Compound  Space group  System  Functional  Result  observed
rhombohedral barium titanate  R3m  -2.4% biaxial strain in the (0001) plane  GGA-PBE  V/N 12.8 Å³/atom  unstrained BaTiO3 (R3m): volume = 12.83 Å³/atom (diffraction)
alpha-NaFeO2-type sodium indate  R-3m  -  HSE06@PBE  theoretical smallest direct gap 3.326 eV  band gap = 3.9 eV (powder)
PtNi7Si8  Cm  -  RPBE  theoretical E_gap 0.00 eV  -
Ni3CuAl4  R-3m  +2% biaxial strain in the (0001) plane  GGA-PBEsol  unit-cell parameter a 4.158 Å; cell length c 19.81 Å; ρ 5.837 g/cm³; ⟨dNN⟩ 2.454 Å; shortest center-to-vertex distance in the Cu coordination polyhedron 2.516 Å; longest Cu bond length in the first coordination shell 2.551 Å  -